* ScGaO₃ (space group R3̄, No. 148): r2SCAN meta-GGA electron effective mass including polaronic renormalisation 5.6 m0
* FeNi₅Pt₂ (space group I4/mmm, No. 139): r2SCAN meta-GGA main component Vzz of the EFG tensor at Fe -0.01 ×10²¹ V/m², main component Vzz of the EFG tensor at Pt 9.12 ×10²¹ V/m², asymmetry parameter of the electric field gradient at Pt 0.00
* CaScHfPt₂ (space group I4̄m2, No. 119): r2SCAN meta-GGA main component Vzz of the EFG tensor at Pt -22.8 ×10²¹ V/m², asymmetry parameter of the electric field gradient at Pt 0.18
* wesselsite (strontium copper tetrasilicate), at T = 300 K: r2SCAN meta-GGA κL 1.8 W m⁻¹ K⁻¹, isotopically pure lattice thermal conductivity 1.8 W m⁻¹ K⁻¹, κph with boundary scattering for 100 nm grains 1.8 W m⁻¹ K⁻¹, lattice thermal diffusivity 0.91 mm²/s, heat-capacity-weighted anharmonic linewidth-to-frequency ratio in percent 3.4
* Li₃Co₂Fe₂O₈ (space group P1̄, No. 2): r2SCAN+U shifted to the HSE06 gap refractive index (589 nm, 45° from c) 2.35, real part of the refractive index at 589 nm with the electric field 13° off the b axis 2.38, refractive index n at 44° from [100] (λ = 589 nm) 2.55
* Nb₃S₄(101̄0)/Pb₂ZrTiO₆(100) [perovskite (110)]: r2SCAN+rVV10 potential step due to the interface dipole -0.22 eV
* Ca3IrC4 (space group C2/m), 193Ir Mössbauer spectrum: r2SCAN meta-GGA Ir quadrupole splitting -9.86 mm/s, main component Vzz of the EFG tensor at Ir -63.7 ×10²¹ V/m², asymmetry parameter of the electric field gradient at Ir 0.14
* NbVIrPt (space group Pmmm, No. 47): r2SCAN meta-GGA main component Vzz of the EFG tensor at V 0.29 ×10²¹ V/m², asymmetry parameter of the electric field gradient at V 0.98
* InTaO₃ (space group C2/m, No. 12): r2SCAN + SOC Seebeck coefficient α (undoped, direction of maximum σ, T = 900 K) -817 uV/K, intrinsic S at T = 900 K along the principal axis with the second-largest σ 33 uV/K, thermopower S at 900 K (undoped, direction of third-highest electrical conductivity) -925 uV/K
* Na₂Si₂S₅ (space group Cmcm, No. 63): r2SCAN meta-GGA electron effective mass including polaronic renormalisation 3.5 m0
* W₃IrB₃ (space group Cmcm, No. 63): r2SCAN meta-GGA main component Vzz of the EFG tensor at Ir 2.63 ×10²¹ V/m², asymmetry parameter of the electric field gradient at Ir 0.76, abs(CQ) for Ir 51.8 MHz, highest zero-field quadrupole resonance frequency of the Ir nuclei 28.3 MHz
* potassium metaphosphate (space group P2₁/c, No. 14), S incorporated on the O sublattice, 4e (0.27, 0.55, 0.03), under optimal growth conditions for forming this defect: r2SCAN with HSE06 band edges (remark: further charges may be stable) defect formation energy at mid-gap 0.21 eV
* SrBiTeO₆ (space group P3̄1c, No. 163): r2SCAN meta-GGA number of 6s electrons per bismuth atom in filled states 1.5, occupied Bi 6s band center relative to the valence band maximum -8.98 eV, number of 6p electrons per bismuth atom in filled states 1.2, occupied Bi 6p band center relative to the valence band maximum -4.80 eV, number of 5s electrons per tellurium atom in filled states 0.7, occupied Te 5s band center relative to the valence band maximum -10.27 eV
* Mg₂HfFe₉ (space group R3̄m, No. 166): r2SCAN + SOC local orbital moment on Hf for spin quantisation along the c axis -0.042 Bohr magnetons, m_orb(Hf) for M ∥ a -0.045 Bohr magnetons
* Tc3Pt (space group P63/mmc): r2SCAN meta-GGA main component Vzz of the EFG tensor at Pt -3.82 ×10²¹ V/m², asymmetry parameter of the electric field gradient at Pt 0.00
* Fe₆Ga (space group R3̄m, No. 166): r2SCAN + SOC magnetocrystalline anisotropy constant -0.071 MJ/m³, MCA energy -0.0061 meV per magnetic atom
* ordered Cd₀.₂₅Zn₀.₇₅O (space group P3m1, No. 156): GW (G0W0@r2SCAN) calculated smallest direct band-gap energy Eg,dir 1.96 eV, calculated fundamental gap including spin–orbit effects 1.95 eV, calculated min. direct gap (incl. SOC) 1.95 eV [measured: Cd0.25Zn0.75O (alloy, P63mc): band gap 2.46 eV (film, near-band-edge luminescence)]
* iron cobaltite (space group P4₁22, No. 91): r2SCAN+U mean atomic volume 10.1 Å³ per atom
* FeOCl-type titanium nitride bromide, Ti interstitial: DD-RSH-CAM charge-state transition level (4+/3+) referenced to the VBM 0.73 eV, charge-state transition level (4+/3+) under the CBM 1.45 eV
* Ca₂PtGeSi₂ (space group Fmmm, No. 69): r2SCAN meta-GGA main component Vzz of the EFG tensor at Pt 37.6 ×10²¹ V/m², asymmetry parameter of the electric field gradient at Pt 0.10, asymmetry parameter of the electric field gradient at Ge 0.06
* La₂MnCu₃Ge₄ (space group P4̄m2, No. 115): r2SCAN + SOC local orbital moment on La for spin quantisation along the c axis -0.002 Bohr magnetons, local orbital moment on Mn for spin quantisation along the c axis 0.008 Bohr magnetons, m_orb(La) for M ∥ a -0.002 Bohr magnetons, m_orb(Mn) for M ∥ a 0.007 Bohr magnetons
* Pu2N2Se (space group P-3m1): r2SCAN meta-GGA main component Vzz of the EFG tensor at N -0.70 ×10²¹ V/m², asymmetry parameter of the electric field gradient at N 0.28, abs(CQ) for N 0.347 MHz, highest zero-field quadrupole resonance frequency of the N nuclei 0.285 MHz, main component Vzz of the EFG tensor at Se 5.61 ×10²¹ V/m², asymmetry parameter of the electric field gradient at Se 0.06
* Ra₂GdOsO₆ (space group Fm3̄m, No. 225), 189Os Mössbauer spectrum: r2SCAN meta-GGA quadrupolar coupling constant at the Os nucleus 0.21 mm/s, main component Vzz of the EFG tensor at Os 0.30 ×10²¹ V/m², asymmetry parameter of the electric field gradient at Os 0.00
* Ca₅Al₂N₄ (space group Cmce, No. 64): r2SCAN meta-GGA number of 3p electrons per aluminum atom in filled states 1.6, barycentre of the filled part of the Al 3p band referenced to the Fermi energy -2.84 eV, number of 2p electrons per nitrogen atom in filled states 4.7, barycentre of the filled part of the N 2p band referenced to the Fermi energy -2.61 eV
* Sc₃FeCo₈ (space group R3m, No. 160): r2SCAN + SOC local orbital moment on Fe for spin quantisation along the c axis 0.082 Bohr magnetons, m_orb(Fe) for M ∥ a 0.086 Bohr magnetons
* ordered AgInTe₀.₅S₁.₅ (space group C2, No. 5): GW (G0W0@r2SCAN) calculated smallest direct band-gap energy Eg,dir 1.52 eV, calculated fundamental gap including spin–orbit effects 1.50 eV, calculated min. direct gap (incl. SOC) 1.50 eV
* ordered CuI₀.₅Cl₁.₅ (space group Pm, No. 6): r2SCAN+rVV10 shifted to the HSE06 gap RI at 589 nm 3.62
* Sr₃Au₂Al₉ (space group Immm, No. 71), 197Au Mössbauer spectrum: r2SCAN meta-GGA Au quadrupole splitting 0.99 mm/s, main component Vzz of the EFG tensor at Au 8.41 ×10²¹ V/m², asymmetry parameter of the electric field gradient at Au 0.83
* BiI3 on PbI2: r2SCAN+rVV10 interface dipole barrier 0.012 eV
* Y₃Mg₃Pt₂Cu (space group P6̄2m, No. 189): r2SCAN meta-GGA bandwidth of hyperbolic dispersion 0.00 eV
* NaCl-type lithium iodide: revPBE+D3 (remark: without LO-TO splitting) highest Γ-point phonon frequency 188 cm-1 [measured: LiI (Fm-3m): highest zone-centre phonon 144 cm⁻¹ (film, far-infrared transmission)]
* Y₂AuSb₄ (space group P4̄m2, No. 115): r2SCAN+rVV10 main component Vzz of the EFG tensor at Au 5.72 ×10²¹ V/m², asymmetry parameter of the electric field gradient at Au 0.00, abs(CQ) for Au 75.6 MHz, highest zero-field quadrupole resonance frequency of the Au nuclei 37.8 MHz